Calculated properties

| crystal | space group | system | experimental value | method | remark | V/N [Å^3/atom] |
|---|---|---|---|---|---|---|
| ReCrB2 | Amm2 | - | - | DFT (PBEsol) | - | 9.0 |
| ZnCuPdLa | R3m, #160 | (11-20) biaxial strain, ε = -3.6% | - | HISS | - | 19.6 |
| open-framework silicon (Si24) | - | - | Si (Fd-3m): volume = 20.02 Å³/atom (diffraction) | EDIP (force field) | - | 22.3 |
| HfSiGe2O8 | C2/m | - | - | AM05 | - | 9.8 |
| CsC2O2 | C2/m, #12 | +2.4% uniaxial deformation along [010] | - | MACE-MPA-0 (machine-learned potential) | doubtful: it relaxed to a cell whose proportions differ from the given one's by over 8% | 20.3 |
| AgAlSe2 | P3m1 | +1.5% uniaxial strain along [1-100] | unstrained AgAlSe2 (I-42d): volume = 23.83 Å³/atom (diffraction) | r2SCAN meta-GGA | - | 21.5 |
| TlPF4 | C2, #5 | - | - | r2SCAN meta-GGA | - | 18.1 |
| AlInP2 | P-4m2, #115 | - | - | SevenNet-0 (machine-learned potential) | - | 23.4 |
| HfZr3C | Pm-3m | - | - | DFT (PBEsol) | - | 19.0 |
| AlInNa2Se4 | I-4, #82 | - | - | DFT (PBEsol) | - | 27.8 |
| ZnCs2Cl5 | P4/mmm, #123 | - | - | HSE06 hybrid DFT | - | 33.1 |
| Ni2SiO4 | Fd-3m | +0.8% biaxial strain in the (110) plane | unstrained Ni2SiO4 (Fd-3m): volume = 9.30 Å³/atom (293 K, diffraction) | rigid-ion Morse (force field) | - | 9.6 |